How well do first-principles methods describe eriochalcite (CuCl2·2H2O)?

Density
- calculated, r2SCAN+U+rVV10: 2.66 g/cm³
- calculated, r2SCAN+rVV10: 2.65 g/cm³
- calculated, r2SCAN+D3(BJ): 2.669 g/cm³
- expt.: 2.48 g/cm³ (single crystal, X-ray density, X-ray diffraction)
- expt.: 2.47 g/cm³ (eriochalcite, synthetic)
- expt.: 2.53 g/cm³

Volume
- calculated, r2SCAN+D3(BJ): 11.78 Å³/atom
- calculated, PET-OMat-S+D3(BJ) (machine-learned potential): 11.81 Å³/atom
- calculated, r2SCAN+rVV10: 11.87 Å³/atom
- calculated, r2SCAN+U+rVV10: 11.83 Å³/atom
- calculated, rev-vdW-DF2: 12.16 Å³/atom
- expt.: 12.30 Å³/atom (100 K, diffraction)
- expt.: 12.34 Å³/atom (diffraction)
- expt.: 12.48 Å³/atom (diffraction)
- expt.: 12.24 Å³/atom (100 K, diffraction)

Formation energy
- calculated, r2SCAN+U+rVV10: -0.978 eV/atom
- calculated, r2SCAN+rVV10: -0.981 eV/atom
- expt.: -808 kJ/mol for CuCl2(H2O)2, or -0.93 eV/atom (formation enthalpy, 298 K)
- expt.: -821.3 kJ/mol for CuH4Cl2O2, or -0.9458 eV/atom (formation enthalpy, 298 K, quoted from the National Bureau of Standards tables)
- expt.: -821 kJ/mol for CuCl2(H2O)2, or -0.945 eV/atom (formation enthalpy, 298 K)